Calculated properties

r²SCANh run on Zn₂AlPN₄ (space group I4̄2m, No. 121) finished: calculated direct band gap = 4.13 eV, density = 4.94 g/cm^3, ΔE vs. competing phases = 34 meV/atom
r²SCAN run on MnClF (space group Pmn21) finished: max. AM spin splitting = 0.27 eV, avg. altermagnetic splitting ΔE_avg = 0.055 eV, energy of the lowest non-altermagnetic order relative to the lowest altermagnetic order = 7.8 meV per magnetic atom
r²SCAN run on Li6YAlO6 (space group R3) finished: density = 3.14 g/cm^3, ΔE vs. competing phases = 150 meV/atom, cohesive energy E_c = 4.91 eV/atom
r²SCAN run on CaRh₂O₄ (space group Pnma, No. 62) finished: heat of formation = -1.7 eV/atom
r²SCAN run on PbAlO₃ (space group R3, No. 146) finished: density = 8.45 g/cm^3, ΔE vs. competing phases = 154 meV/atom, cohesive energy E_c = 5.04 eV/atom
HSE06 run on LiNdO2 (space group P-4m2) (remark: 4f levels left out) finished: calculated bandgap energy = 4.9 eV
r²SCAN run on Ba2MgIrO6 (space group Fm-3m) finished: net magnetic moment μ = 0.0 μB per atom
r²SCAN+rVV10 run on BaCdAsF (space group P4/nmm, No. 129) finished: net magnetic moment μ = 0.0 μB per atom
r²SCAN run on ThCo₂Sn (space group Fm3̄m, No. 225) finished: net magnetic moment μ = 0.5 μB per atom
r²SCAN+rVV10 run on Th₄Sb₃ (space group I4̄3d, No. 220) finished: density = 10.06 g/cm^3, ΔE vs. competing phases = 56 meV/atom, cohesive energy E_c = 5.72 eV/atom, density of states at the Fermi energy = 0.84 per eV per atom
r²SCAN run on MnRuF5 (space group C2/c) finished: net magnetic moment μ = 0.0 μB per atom
HSE06 run on In₂O₂(CN₂) (space group P2/m, No. 10) finished: calculated bandgap energy = 3.8 eV
r²SCAN run on CsNa₃SiO₄ (space group P1̄, No. 2) finished: density = 3.63 g/cm^3, ΔE vs. competing phases = 28 meV/atom, cohesive energy E_c = 4.43 eV/atom
HSE06 run on Li3PO2F4 (space group Ama2) finished: heat of formation = -2.8 eV/atom
a study of an altermagnet's splitting in HSE06 (with PBEsol's k-mesh correction) run on Mg2Ni4GeO8 (space group I4/mmm) (remark: from a coarse k-mesh) finished: average altermagnetic spin splitting (HSE06) = 0.053 eV
GGA-PBE run on ScMgAg (space group P-62m) finished: shear modulus = 18 GPa, modulus of elasticity in tension = 50 GPa
r²SCAN+U run on Na5Co2F12 (space group P1), gap: own, wavelength: 589, thickness: 500 finished: calculated offset of the absorption edge above E_g = 0.13 eV, calculated E_P at the smallest direct gap = 0.00 eV, absorption coefficient at 589 nm = 0.00 per μm, maximum theoretical power conversion efficiency (PCE) of a solar absorber layer 500 nm thick = 12.7 %, refractive index at a wavelength of 589 nm = 1.66, 589 nm birefringence = 0.083
r²SCAN+U run on Mn16O31 (space group Cm) finished: heat of formation = -1.8 eV/atom
HSE06+D3 run on BiSBr (bismuth sulfobromide) (space group Pnma, No. 62) finished: volume = 26 Å³ per atom; vs measured: volume 26.00 Å³/atom (diffraction)
r²SCAN run on LuSc₂ReC₄ (space group Immm, No. 71) finished: net magnetic moment μ = 0.0 μB per atom
r²SCAN+D4 run on PHF₂ (space group Pnma, No. 62) finished: heat of formation = -1.5 eV/atom
an optimally tuned hybrid (PBE-based) run on ordered ZnSiAs₀.₅P₁.₅ (space group C2, No. 5) finished: tuned percentage of short-range HF exchange = 23.5 %, spread of the Wannier function used for tuning = 3.12 Å²
r²SCAN run on Ba₂BC₂N₂(CN) (space group P2₁/m, No. 11) finished: density = 3.51 g/cm^3, ΔE vs. competing phases = 350 meV/atom, cohesive energy E_c = 5.75 eV/atom
r²SCAN run on K₂MnBH₆ (space group P3̄m1, No. 164) finished: net magnetic moment μ = 0.0 μB per atom
r²SCAN run on GdZrAs (space group I4/mmm) finished: heat of formation = -1.1 eV/atom
r²SCAN run on LaNi4Cu2Ge2 (space group Cmcm) finished: heat of formation = -0.3 eV/atom
r²SCAN run on LiAuB₂S₅ (space group C222₁, No. 20) finished: net magnetic moment μ = 0.0 μB per atom
r²SCAN run on Cr₂BeB₃ (space group P6₃/mmc, No. 194) finished: net magnetic moment μ = 0.0 μB per atom
r²SCAN run on BaZn₂Sb₂ (space group Pnma, No. 62), no spin finished: heat of formation = -0.7 eV/atom
HSE06 run on CaScMoO4 (space group Imma) finished: volume = 13 Å³ per atom
GGA-PBE run on Cu₃PdNbS₄ (space group P4̄2m, No. 111) finished: calculated direct band gap = 1.09 eV
HSE06 run on BaBeTiO₄ (space group P6₃, No. 173) finished: calculated direct band gap = 6.01 eV